First-principles data

[r²SCAN+D4] SrB2SiS6 [P1, No. 1]: mh* (harmonic average over directions) = 1.634 m0
[r²SCAN] NbPt2Zn3 [P4/mmm, No. 123]: atomic volume = 14.7 Å^3/atom
[r²SCAN] ordered Ag2TiSTe1.5Se0.5 [P1, No. 1]: mh* (harmonic average over directions) = 0.568 m0, arithmetic mean of the Voigt and Reuss shear moduli = 9.41 GPa, Young's modulus (Voigt–Reuss–Hill average) = 25.94 GPa, Poisson's ratio (Hill) = 0.378, longitudinal acoustic velocity (polycrystalline average) = 2.974 km/s
[LDA] Mg2La2CuAgP4 [Cm, No. 8] (remark: doubtful): average electron effective mass = 0.49 m0
[LDA] Ag2TeCl6 [R-3] (remark: without LO-TO splitting): ω_max(Γ) = 265 cm-1
[TASK] AlBAsSb [R3m] (remark: doubtful: the cell's symmetry or starting geometry may have kept it from a lower structure): electronic DOS in a window of about ±0.2 eV centered on the Fermi energy = 0.082 states/eV per atom
[PET-MAD-S 1.6 (machine-learned potential)] Mg5ZnO6 [P4/mmm, No. 123], +2% biaxial strain in the (001) plane: orientation-averaged phonon thermal conductivity at 300 K = 14.41 W/m·K, in-plane (⊥ c) lattice thermal conductivity at 300 K = 15.48 W/m·K, lattice thermal conductivity in the c direction at 300 K = 12.27 W/m·K, mean κ_lat of the monoisotopic crystal at T = 300 K = 14.88 W/m·K
[r²SCAN] TiTeHI [R3m, No. 160]: average electron effective mass = 0.85 m0
[PBEsol] ordered Mg0.75Zn0.25O [Imm2, No. 44], at 12 GPa: atomic volume = 10.3 Å^3/atom
[PBEsol] Mg5ZnS2Se2Te2 [P1, No. 1]: ΔHf = -1.03 eV per atom
[mBJ] Al2BP2As [P3m1], +0.5% biaxial strain in the (0001) plane: calculated bandgap = 1.84 eV
[WC] ZnAlAsS [R3m, No. 160], -2.4% biaxial strain in the (0001) plane: energy relative to the unstrained structure = 11.71 meV atom⁻¹, average in-plane stress (tensile positive) = -3.743 GPa
[PET-MAD-S 1.6 (machine-learned potential)] Ti3ZnN2 [P63/mmc, No. 194]: elastic modulus C44 = 97.31 GPa, Poisson's ratio (Hill) = 0.250, longitudinal acoustic velocity (polycrystalline average) = 7.190 km/s, polycrystalline transverse sound velocity = 4.154 km/s, Debye characteristic temperature from elastic data = 604.8 K
[r²SCAN] MgAl2Te4 [I-4]: calculated bandgap = 2.67 eV
[MACE-MPA-0 (machine-learned potential)] ZrNi6Al [P4/mmm]: wavenumber of the lowest-lying optical phonon at the Brillouin zone centre (negative if imaginary) = 126.7 cm-1
[revPBE0] Mn3ZnS2Te2 [Pm, No. 6]: magnetic moment = 0.00 μB per atom
[PBEsol] TaNb3AsBi3 [Pmm2, No. 25]: Debye characteristic temperature from elastic data = 266.9 K
[MACE-MPA-0 (machine-learned potential)] BeZnS2 [R3m, No. 160], -1.6% biaxial strain in the (0001) plane: atomic volume = 16.9 Å^3/atom
[r²SCAN] BaPdSn2 [R-3m, No. 166]: a-axis length = 4.577 angstrom, c-axis length = 19.02 angstrom, mass per unit volume = 6.948 g/cm^3, mean distance to the closest neighbouring atom = 2.960 angstrom
[PET-MAD-S 1.6+D3(BJ) (machine-learned potential)] CdSe [P3221]: atomic volume = 24.7 Å^3/atom [measured: CdSe (P63mc): volume 28.05 Å³/atom (diffraction)]
[PBEsol] SrPd2Al3 [P6/mmm, No. 191]: ΔHf = -0.69 eV per atom
[PBEsol] AlCu [P6/mmm, No. 191], -1.2% uniaxial strain along [1-100]: wavenumber of the lowest-lying optical phonon at the Brillouin zone centre (negative if imaginary) = 68.61 cm-1
[HSE06] TaCo3 [Fmmm]: magnetic moment = 0.95 μB per atom
[HSE06] LaY2O4I [P4/mmm, No. 123], on the lattice of LaSb2O4I: wavenumber of the lowest-lying optical phonon at the Brillouin zone centre (negative if imaginary) = 11.99 cm-1
[rVV10] ordered Hf0.25Zr0.75Cl2 [R3m, No. 160]: bulk modulus K = 41 GPa
[r²SCAN] Ag2ZnSiO4 [Pc, No. 7], +3% biaxial strain in the (001) plane (remark: without LO-TO splitting): ω_max(Γ) = 915 cm-1
[PBEsol] ordered Mg0.5Hg0.5S0.25Se0.75 [P3m1, No. 156], -2% biaxial strain in the (10-10) plane (remark: doubtful: the gap is so narrow that the bands may be crossed or inverted): calculated bandgap = 0.03 eV
[PBEsol] LaAgMo2O8 [I-4, No. 82], +1.5% biaxial strain in the (001) plane: calculated minimum direct band gap = 2.416 eV
[LDA] cubic spinel Zn2GeO4: atomic volume = 10.0 Å^3/atom [measured: Zn2GeO4 (R-3): volume 13.41 Å³/atom (diffraction)]
[PET-OMat-S (machine-learned potential)] YBaCuFeO5 [P4mm, No. 99], -1% uniaxial strain along [001] (remark: not the ground state): wavenumber of the lowest-lying optical phonon at the Brillouin zone centre (negative if imaginary) = 86.20 cm-1
[RPA@r²SCAN] BSF [P3m1, No. 156]: ΔHf = -1.62 eV per atom
[LC-ωPBE] ordered AlP0.5Sb0.5 [R3m, No. 160], +1.2% biaxial strain in the (0001) plane: calculated minimum direct band gap = 5.518 eV